## Co2CuLiPd4 [R-3m]
r2SCAN results
V/N: 13.3 Å³/atom

## KAgTe [I4/mmm]
PBE results
ΔHf: -0.57 eV atom⁻¹

## MnO4Re [C2/m]
r²SCAN+U results
max. atomic moment: 4.00 Bohr magnetons
saturation magnetisation μ_0M_s: 0.00 T
FM stabilisation energy against the most favourable competing order: -79 meV per magnetic atom

## Al2EuGa2 [I4/mmm]
r2SCAN results
ΔHf: -0.49 eV atom⁻¹

## URh3Be2 [P6/mmm]
PBE results
ΔHf: -0.52 eV atom⁻¹

## Ca3I5InTe [R3m]
optB86b-vdW results
V/N: 38.7 Å³/atom

## LaNaO2 [I41/amd], ion: Na, by: vacancy, directions: 1
a learned potential (on structures that it relaxed and DFT didn't) results
Em for Na vacancy migration (ML potential): 0.58 eV

## Fe3O4 [Pmma]
r²SCAN+U results
mass density: 4.99 g/cm3
E_hull (compound itself excluded from the hull): 42 meV per atom
measured: Fe3O4 (Fd-3m): density = 5.2 g/cm³ (293 K)

## Be9Ni [R-3m]
r2SCAN results
ΔHf: -0.11 eV atom⁻¹

## MnPdTe [F-43m]
PBE results
theoretical VBM–CBM gap: 0.00 eV

## LiMn2SSe2 [Cc]
r2SCAN results
ΔHf: -0.97 eV atom⁻¹

## BeF4Mn [Cmcm]
r²SCAN+U results
mass density: 3.26 g/cm3
E_hull (compound itself excluded from the hull): 25 meV per atom

## GeSiH6Br2 [P-1]
r²SCAN+D4 results
magnetic moment per atom: 0.00 μB/atom

## CoLi4O6Ti [P2/m], u: 6.0, double counting: following, kelvin: 600
PBEsol+DMFT at 600 K with U = 6 eV, paramagnetic results
charge gap of the paramagnetic DMFT solution: 0.3 eV
maximum persistent local magnetic moment along one axis in the paramagnetic state (DMFT): 1.0 Bohr magnetons
largest instantaneous local magnetic moment along one axis from DMFT: 1.53 Bohr magnetons

## CeInIr [P-62m]
PBE results
bulk modulus: 110 GPa

## BiLi5S4 [Aem2]
r²SCAN+rVV10 results
V/N: 18.4 Å³/atom

## manganite (HMnO2)
r²SCAN+U results
ΔHf: -1.69 eV atom⁻¹
measured: formation enthalpy = -577 kJ/mol, or -1.5 eV/atom (monoclinic, 298 K)

## V2CN [R3m]
r2SCAN results
V/N: 8.8 Å³/atom

## AuN3Tm4 [P63/mmc]
r2SCAN results
V/N: 15.9 Å³/atom

## BaCrO6SrW [F-43m]
r2SCAN results
V/N: 12.4 Å³/atom

## Cl3CrCs [I4/mcm]
r²SCAN+U results
V/N: 26.9 Å³/atom
measured: Cl3CrCs (P63mc): volume = 28.38 Å³/atom (diffraction)

## CoGaSc [Cmcm]
PBEsol results
ΔHf: -0.56 eV atom⁻¹

## K2Mg4SnSb2 [I4/mmm]
PBE results
mass density: 3.26 g/cm3
E_hull (compound itself excluded from the hull): -2 meV per atom
cohesive energy per atom: 2.28 eV atom⁻¹

## CoF8Ti [Imm2]
r²SCAN+U results
remark: the magnetic order is undecided
max. atomic moment: 0.77 Bohr magnetons
saturation magnetisation μ_0M_s: 0.10 T
FM stabilisation energy against the most favourable competing order: 0.0 meV per magnetic atom

## F7SnTl [R3]
optB86b-vdW results
ΔHf: -2.14 eV atom⁻¹

## BaO7Te2 [Imma]
r2SCAN results
mass density: 5.76 g/cm3
E_hull (compound itself excluded from the hull): 61 meV per atom
cohesive energy per atom: 4.13 eV atom⁻¹

## Ag3Ba2La2O8 [I4/mmm]
r2SCAN results
mass density: 6.94 g/cm3
E_hull (compound itself excluded from the hull): 5 meV per atom
cohesive energy per atom: 5.02 eV atom⁻¹
DOS at EF: 0.12 per eV per atom

## ScTe2Tl [I4/mcm]
r²SCAN+rVV10 results
mass density: 6.27 g/cm3
cohesive energy per atom: 3.80 eV atom⁻¹

## Br6Cs2Ge [Fm-3m]
HSEsol results
ΔHf: -1.25 eV atom⁻¹

## K4O4Th [C2/m]
r2SCAN results
ΔHf: -2.24 eV atom⁻¹

## BaHfTe2Se [Pnma]
r²SCAN+rVV10 results
mass density: 6.81 g/cm3
cohesive energy per atom: 4.92 eV atom⁻¹

## Ir2Pt2ScTa3 [Pmmm]
PBE results
magnetic moment per atom: 0.00 μB/atom